ruthenium monosilicide [#129] was studied in HSE (remark: doubtful: it includes the strain energy of another functional's geometry), where its formation energy per atom equals -0.64 eV atom⁻¹. Experiment gives RuSi (phase not stated) a formation enthalpy of -67 kJ/mol, or -0.347 eV/atom (298 K).

Within PET-OMat-S (machine-learned potential), the thallium manganese fluoride Tl2MnF5 [#123] is found to have a V/N of 20.1 Å³/atom.

the niobium tin sulfide Nb3SnS6 [#182] was studied in BEEF-vdW, where its density of states within about 0.4 eV of the Fermi energy equals 0.369 states/eV per atom.

Within LDA, C16H22Br6F2N2Sn [P-1] is found to have a V/N of 11.4 Å³/atom. As measured, C16H22Br6F2N2Sn (P-1) has a volume of 12.91 Å³/atom (296 K, diffraction).

Within r2SCAN+rVV10, the hafnium cobalt boride HfCo3B2 [#191] (at the lattice parameters of VCo3B2) is found to have a magnetic moment of 0.03 μ_B/atom.

Within PET-MAD-S 1.6+D3(BJ) (machine-learned potential), CIN [R3m] is found to have a formation energy per atom of 0.42 eV atom⁻¹. Experiment gives CIN (R3m) a formation enthalpy of 164.8 kJ/mol (solid-phase standard enthalpy of formation).

Within rVV10, SSe3TaW [#164] (P = 6 GPa) is found to have a density of states within about 0.4 eV of the Fermi energy of 0.356 states/eV per atom.

Ir5RhCo10 [C222] was studied in GGA-PBEsol (remark: doubtful), where its magnetic moment equals 0.84 μ_B/atom.

Ca3Ag2Sn2As4 [P-3m1] (+1% biaxial strain in the (0001) plane) was studied in r2SCAN+rVV10, where its V/N equals 25.6 Å³/atom.

the hafnium germanide Hf2Ge [#140] (-1.5% [110] uniaxial strain) was studied in GGA-PBEsol, where its energy relative to the unstrained structure equals 2.926 meV atom⁻¹ and its uniaxial stress (tension positive) equals -3.372 GPa.

Within GGA-PBEsol, Ag3InO8P2 [#12] (under biaxial strain of +1.5% in the (001) plane) is found to have an energy relative to the unstrained structure of 1.542 meV atom⁻¹ and a mean in-plane stress (negative in compression) of 1.403 GPa.

NaIn4I5 [R-3m] (+1.2% biaxial strain in the (0001) plane) was studied in r2SCAN+rVV10, where its energy relative to the unstrained structure equals 0.447 meV atom⁻¹ and its mean in-plane stress (negative in compression) equals 0.151 GPa.

yttrium hexaboride [#221] was studied in MVS, where its density of states within about 0.2 eV of the Fermi energy equals 0.115 states/eV per atom.

Within GGA-PBEsol, the sodium aluminum nickel oxide Na2AlNiO4 [#10] (P = 4 GPa) (remark: not the ground state) is found to have a V/N of 9.3 Å³/atom.

Al7P4Sb3 [#146] (under biaxial strain of -2% in the (11-20) plane) was studied in TPSSh, where its theoretical band gap equals 1.57 eV.

Within HSE, S2SbSc [#15] is found to have a density of states within about 0.2 eV of the Fermi energy of 0.151 states/eV per atom.

CN2Ti3W [#44] was studied in GGA-PBEsol, where its V/N equals 10.7 Å³/atom.

aluminium tetraoxycarbide [#36] (shear strain of +2.25% between the [010] and [100] directions) was studied in GGA-PBEsol, where its average electron effective mass equals 0.38 mₑ.

Within LDA, AlCaSSb [#160] (remark: doubtful: it includes the strain energy of another functional's geometry) is found to have a formation energy per atom of -1.01 eV atom⁻¹.

ordered RuSi0.5Ge0.5 [#164] was studied in GGA-PBEsol, where its formation energy per atom equals -0.49 eV atom⁻¹.

Within r²SCAN, GeLa2Lu2OSi [#63] is found to have a density of states within about 0.4 eV of the Fermi energy of 0.686 states/eV per atom and an energy relative to the ordered I4mm structure of 0.622 meV atom⁻¹.

TiWPtCu [Pm] was studied in r²SCAN, where its density of states within about 0.2 eV of the Fermi energy equals 0.594 states/eV per atom.

Within GGA-PBEsol, the cesium gallium cadmium chloride CsGaCdCl6 [#149] is found to have a V/N of 31.2 Å³/atom.

Within mBEEF, AsIn3P2 [#71] is found to have a V/N of 21.4 Å³/atom.

the scandium hafnium palladium silicide ScHfPd4Si2 [#38] was studied in LDA (remark: doubtful: it includes the strain energy of another functional's geometry), where its formation energy per atom equals -0.93 eV atom⁻¹.

Within r²SCAN, LuMn6Se8 [Fm-3m] (-1% uniaxial strain along [111]) (remark: not the ground state) is found to have a magnetic moment of 1.93 μ_B/atom.

Within SCAN+rVV10, IrO8PTl2 [#65] is found to have a magnetic moment of 0.11 μ_B/atom.

Within HSE, Cd4HgZnTe6 [P3m1] (+3% uniaxial strain along [0001]) is found to have an a of 4.547 angstrom, a lattice parameter c of 23.30 angstrom, a mass per unit volume of 5.895 g/cc, a mean NN distance of 2.808 angstrom, a shortest Te nearest-neighbour distance of 2.707 angstrom and a maximum first-shell Te–neighbour separation r_max of 2.883 angstrom.

Within rVV10, Al2C6Cl10N2S4 [#2] is found to have a theoretical band gap of 0.75 eV.

Within BEEF-vdW, the magnesium manganese nitride Mg2MnN3 [#2] is found to have a magnetic moment of 0.00 μ_B/atom.

Within PBEsol+SOC, MgNi8 [I4/mmm] is found to have a theoretical band gap of 0.00 eV.

Ag2CdCu2InSc2 [#115] was studied in HSE, where its lowest ω_opt(Γ) (< 0 if imaginary) equals 35.63 cm⁻¹.